Computed values

## In$_2$GaAlSb$_4$ (Pmm2)
r²SCAN+D3(BJ) results
transverse speed of sound in a polycrystal: 2.254 km/s
elastic Debye temperature: 236.4 K

## anatase titanium(IV) oxide (I4$_1$/amd)
GFN1-xTB (tight binding) results
transverse speed of sound in a polycrystal: 3.079 km/s
elastic Debye temperature: 475.7 K
lab value: TiO2 (phase not stated): Debye temperature 778 K (calorimetric); TiO2 (rutile, P42/mnm): transverse speed of sound 5.14 km/s (polycrystal)

## Ga$_2$Al$_2$GeO$_8$ (C2/m)
DFT-PBEsol results
transverse speed of sound in a polycrystal: 4.192 km/s
elastic Debye temperature: 635.0 K

## TiTaAl$_2$ (Pmmm)
DFT-PBEsol results
transverse speed of sound in a polycrystal: 3.109 km/s
elastic Debye temperature: 409.4 K

## NaLiGa$_2$Te$_4$ (P$\bar{4}$2$_1$m)
PET-MAD-S 1.6 (machine-learned potential) results
remark: doubtful: it relaxed to a cell whose proportions differ from the given one's by over 8%
transverse speed of sound in a polycrystal: 1.240 km/s
elastic Debye temperature: 130.8 K

## KSrZrNbO$_6$ (P4$_2$/mmc)
MACE-MPA-0 (machine-learned potential) results
transverse speed of sound in a polycrystal: 4.306 km/s
elastic Debye temperature: 589.5 K

## AgCuIn$_2$Se$_4$ (Aem2)
PET-OMat-S (machine-learned potential) results
transverse speed of sound in a polycrystal: 1.705 km/s
elastic Debye temperature: 189.6 K

## TiNbN$_2$ (Pmm2)
DFT (r2SCAN) results
transverse speed of sound in a polycrystal: 5.157 km/s
elastic Debye temperature: 782.5 K

## CaPbZr$_2$O$_6$ (Amm2)
DFT-PBEsol results
transverse speed of sound in a polycrystal: 3.066 km/s
elastic Debye temperature: 424.9 K

## ThGa (Cmcm)
DFT-PBEsol results
transverse speed of sound in a polycrystal: 2.091 km/s
elastic Debye temperature: 238.0 K

## CuAu-ordered GaAlN$_2$
DFT-PBEsol results
transverse speed of sound in a polycrystal: 4.861 km/s
elastic Debye temperature: 725.0 K

## indium monoantimonide-IV (Cmcm)
DFT-PBEsol results
transverse speed of sound in a polycrystal: 1.722 km/s
elastic Debye temperature: 190.8 K
lab value: InSb (F-43m): transverse speed of sound 1.91 km/s (293 K); InSb (zincblende, F-43m): Debye temperature 202.5 K (from elastic constants, referred to 0 K)

## Nb$_2$WMo (P2/m)
DFT (LDA) results
transverse speed of sound in a polycrystal: 2.713 km/s
elastic Debye temperature: 360.3 K

## magnesium diselenite (MgSe$_2$O$_5$) (C2/c)
DFT-PBEsol results
transverse speed of sound in a polycrystal: 2.745 km/s
elastic Debye temperature: 382.9 K

## Sr$_3$Zr$_2$TiO$_9$ (Cmmm)
DFT-PBEsol results
transverse speed of sound in a polycrystal: 3.747 km/s
elastic Debye temperature: 525.5 K

## SiGe (P2$_1$)
DFT-PBEsol results
transverse speed of sound in a polycrystal: 3.493 km/s
elastic Debye temperature: 430.1 K

## wurtzite indium monoarsenide (P6$_3$mc)
DFT-PBE results
transverse speed of sound in a polycrystal: 2.131 km/s
elastic Debye temperature: 228.6 K
lab value: InAs (F-43m): transverse speed of sound 2.35 km/s; InAs (sphalerite, F-43m): Debye temperature 249 K (0 K)

## In$_3$Al$_3$PAs$_5$ (P3m1)
DFT (LDA) results
transverse speed of sound in a polycrystal: 2.697 km/s
elastic Debye temperature: 308.5 K

## barium metasilicate (BaSiO$_3$) (Amm2)
DFT-PBEsol results
transverse speed of sound in a polycrystal: 3.197 km/s
elastic Debye temperature: 448.2 K

## hcp cobalt metal (P6$_3$/mmc)
DFT (r2SCAN) results
transverse speed of sound in a polycrystal: 2.937 km/s
elastic Debye temperature: 446.5 K
lab value: transverse speed of sound 3.1 km/s (293 K), Debye temperature 445 K (compiled low-temperature limit)

## wurtzite gallium monoarsenide (P6$_3$mc)
GFN1-xTB (tight binding) results
transverse speed of sound in a polycrystal: 2.456 km/s
elastic Debye temperature: 281.9 K
lab value: GaAs (F-43m): transverse speed of sound 3.35 km/s (300 K), Debye temperature 345 K

## SnSi$_4$C$_5$ (R3m)
GFN1-xTB (tight binding) results
transverse speed of sound in a polycrystal: 5.421 km/s
elastic Debye temperature: 790.0 K

## Zr$_3$GeO$_8$ (P2/m)
DFT-PBE results
transverse speed of sound in a polycrystal: 4.199 km/s
elastic Debye temperature: 605.0 K

## GaBAsSb (R3m)
PBE+D3(BJ) results
transverse speed of sound in a polycrystal: 3.169 km/s
elastic Debye temperature: 380.3 K